Simulation summary

Compound & Symmetry & System & Functional & Result & expt. \\
\hline
KBr2 & C2/m & +1.5% biaxial strain in the (100) plane & AM05 & volume 43 Å³/atom & - \\
L12 Mn3Pt & - & uniaxially strained by +1.2% along [110] & DFT-HSE06 & volume 16 Å³/atom & unstrained Mn3Pt (Pm-3m): volume = 14.08 Å³/atom (diffraction) \\
SrAu2AgZn2 & P-3m1 & - & MACE-MPA-0 (machine-learned potential) & volume 21 Å³/atom & - \\
Si3Se4 & Pbam & uniaxially strained by -0.8% along [010] & DFT-PBEsol & uniaxial stress, positive in tension -0.881 GPa & - \\